First-principles data

| Compound | Symmetry | Case | Theory | Result | experiment |
|---|---|---|---|---|---|
| Ge2SiC | P3m1 | under an applied pressure of 0.5 GPa | rev-vdW-DF2 | length of lattice vector a 3.021 angstrom; lattice parameter c 8.293 angstrom; ρ 4.697 g cm⁻³; mean nearest-neighbour distance 2.061 angstrom; shortest C nearest-neighbour distance 1.849 angstrom; longest center-to-vertex distance in the C coordination polyhedron 2.034 angstrom | - |
| Pb2GaSbO6 | P4/mmm | ε_[110] = +1.5%, uniaxial | PBEsol | length of lattice vector a 3.979 angstrom; lattice parameter c 7.972 angstrom; ρ 9.238 g cm⁻³; mean nearest-neighbour distance 2.114 angstrom; shortest Ga nearest-neighbour distance 1.989 angstrom; longest center-to-vertex distance in the Ga coordination polyhedron 2.023 angstrom | - |
| LaTe2 | P4/nmm | - | r2SCAN+D3(BJ) | length of lattice vector a 4.546 angstrom; lattice parameter c 9.211 angstrom; ρ 6.875 g cm⁻³; mean nearest-neighbour distance 3.283 angstrom; closest interatomic contact involving lanthanum 3.317 angstrom | a = 4.53, c = 9.12 Å (Fe2As structure), density 6.82 g/cm³ (Fe2As structure) |
| MnNiP | P-62m | +1.5% biaxial strain in the (0001) plane | LDA | length of lattice vector a 5.809 angstrom; lattice parameter c 3.319 angstrom; ρ 7.428 g cm⁻³; mean nearest-neighbour distance 2.234 angstrom; shortest Mn nearest-neighbour distance 2.313 angstrom; longest center-to-vertex distance in the Mn coordination polyhedron 2.624 angstrom | - |
| Dy2Sm3Mn3C | P6_3/mcm | - | PBE | length of lattice vector a 8.741 angstrom; lattice parameter c 6.435 angstrom | - |
| Ba2PbSnH8 | P4mm | - | PBE+D3(BJ) | length of lattice vector a 4.243 angstrom; lattice parameter c 10.16 angstrom; ρ 5.523 g cm⁻³; mean nearest-neighbour distance 2.251 angstrom | - |
| KSbSe2 | P2/c | - | PBE | length of lattice vector a 6.685 angstrom; cell parameter along the b axis 6.632 angstrom; lattice parameter c 13.53 angstrom; ρ 3.820 g cm⁻³; mean nearest-neighbour distance 2.777 angstrom; lattice parameter β (conventional cell) 112.5 ° | - |
| MgGeO2 | Amm2 | at 15 GPa | PBEsol | length of lattice vector a 2.908 angstrom; cell parameter along the b axis 3.018 angstrom; lattice parameter c 9.303 angstrom; ρ 5.244 g cm⁻³; mean nearest-neighbour distance 1.953 angstrom; shortest Ge nearest-neighbour distance 1.907 angstrom | - |
| Hf2ZrTiO8 | I-42m | +1% uniaxial strain along [110] | r2SCAN | length of lattice vector a 5.007 angstrom; lattice parameter c 10.42 angstrom; ρ 7.940 g cm⁻³; mean nearest-neighbour distance 1.970 angstrom; shortest Ti nearest-neighbour distance 1.847 angstrom; longest center-to-vertex distance in the Ti coordination polyhedron 1.868 angstrom | - |
| YRh2Si2 | I4/mmm | at 6 GPa | r2SCAN | length of lattice vector a 4.000 angstrom; lattice parameter c 9.827 angstrom; ρ 7.411 g cm⁻³; mean nearest-neighbour distance 2.507 angstrom; shortest Si nearest-neighbour distance 2.366 angstrom; longest center-to-vertex distance in the Si coordination polyhedron 2.385 angstrom | YRh2Si2 (I4/mmm) at ambient pressure: a = 4.018, c = 9.897 Å (powder, X-ray diffraction) |
| TiO2 | P3_221 | +2.4% (11-20) biaxial strain | PBEsol | length of lattice vector a 5.772 angstrom; lattice parameter c 6.424 angstrom; ρ 2.209 g cm⁻³; mean nearest-neighbour distance 1.814 angstrom; shortest Ti nearest-neighbour distance 1.809 angstrom; longest center-to-vertex distance in the Ti coordination polyhedron 1.821 angstrom | unstrained TiO2 (phase not stated): density 4 g/cm³ |
| K3V8O17 | Cm | - | PBE+U | length of lattice vector a 15.66 angstrom; cell parameter along the b axis 3.921 angstrom; lattice parameter c 11.98 angstrom; lattice parameter β (conventional cell) 95.00 ° | - |